compound, space group, case, theory, remark, result, experimental value
As3AuTi2, P-4m2, -, rSCAN, -, DOS near EF (about ±0.2 eV) 0.501 states/eV per atom, -
HfNH, F-43m, -, B1WC, -, calculated Eg^dir 3.236 eV, -
RuTi2, P-3m1, -, HSE06, -, DOS near EF (about ±0.2 eV) 0.427 states/eV per atom; spin polarisation near the Fermi level 14.68 %; maximum spin magnetic moment on a single atom 1.444 μ_B, -
AuPSr2, R3m, -, PBEsol, -, lowest Γ-point phonon frequency excluding acoustic modes (imaginary reported as negative) 60.59 cm^-1, -
GeIrTa, F-43m, +2.4% biaxial strain in the (110) plane, r2SCAN, -, ρ_calc 13.45 g/cc; average nearest-neighbor distance 2.594 Å; shortest Ta–neighbor distance in the first coordination shell 2.593 Å; longest Ta bond length in the first coordination shell 2.638 Å; out-of-plane strain normal to (110) -2.179 %, -
CuScAl4O8, R3m, -, HSE06, -, lowest Γ-point phonon frequency excluding acoustic modes (imaginary reported as negative) 105.5 cm^-1, -
K3GaP2O8, C2/m, -, r2SCAN+D4, doubtful: it includes the strain energy of another functional's geometry, formation energy per atom -2.47 eV/atom, -
AlIr2YZr, I-4m2, +1.2% uniaxial strain along [001], mBEEF, -, atomic volume 19.6 Å3/atom, -
zinc blende gallium monoarsenide, F-43m, -, r2SCAN, -, calculated Eg^dir 0.960 eV, band gap = 1.5 eV (zincblende)
Ta2Ge, I4/mcm, -, PBEsol, -, bulk modulus B0 216 GPa, -
B3NP2, Imm2, -, MACE-MPA-0 (machine-learned potential), -, shear modulus (VRH average) 99.67 GPa; Hill-averaged Young's modulus 252.8 GPa; Poisson's ratio (Hill) 0.268; Vickers hardness HV from an empirical formula 15.05 GPa; aggregate compressional wave velocity VP 10.28 km s⁻¹; aggregate shear-wave velocity VS 5.787 km s⁻¹, -
HgIn2Te4, P-42m, -, r2SCAN, -, atomic volume 36.3 Å3/atom, HgIn2Te4 (I-4): volume = 33.81 Å³/atom (diffraction)
MgTe, F-43m, -1.2% uniaxial strain along [110], HSE06, -, calculated band gap Eg 3.23 eV, "unstrained MgTe (zincblende, F-43m): band gap = 3.4 eV (direct, low temperature)"
Co2MgSi2Sr, P-3m1, -, PET-OMat-S (machine-learned potential), -, formation energy per atom -0.39 eV/atom, -
Cl3H4NPb, R3, -, LDA, -, average electron effective mass 0.51 mₑ, -
ordered Ba1.5Sr0.5HfS4, C2, -, PBEsol, -, atomic volume 29.0 Å3/atom, -
NbZn3Zr4, P4/mmm, -, PBEsol, -, bulk modulus B0 117 GPa, -
Pb4Cu2SeTe5, P3m1, -, PBEsol, -, DOS near EF (about ±0.4 eV) 0.428 states/eV per atom, -
Mg2Ga3AlO8, R3m, -2.25% biaxial strain in the (0001) plane, r2SCAN, -, unit-cell parameter a 5.712 Å; lattice parameter c 14.47 Å; ρ_calc 5.026 g/cc; average nearest-neighbor distance 1.882 Å; shortest O–neighbor distance in the first coordination shell 1.801 Å; longest O bond length in the first coordination shell 2.054 Å, -
ordered Ti0.5Hf0.5S2, P-6m2, -, PBEsol+DMFT, -, largest local d moment surviving at long times in the paramagnet 0.055 μ_B; instantaneous d-shell moment (maximum over sites) 1.437 μ_B, -
Br2CdClCs, P21/m, -, PBEsol, doubtful, directional harmonic mean hole mass ⟨1/mh*⟩⁻¹ 3.951 mₑ, -
AlN, P42/mnm, "+3% uniaxial strain along [110], other dimensions held", PBEsol+D3(BJ), -, total energy per atom referenced to zero strain 9.979 meV/atom; σ_uniaxial (tensile > 0) 9.697 GPa, -
ordered Zr0.75Ti0.25O2, P-43m, -, PBEsol+DMFT, -, largest local d moment surviving at long times in the paramagnet 0.040 μ_B; instantaneous d-shell moment (maximum over sites) 1.179 μ_B, -
HP3-silicon(IV) sulfide, -, -, HSE06, -, calculated band gap Eg 4.22 eV, -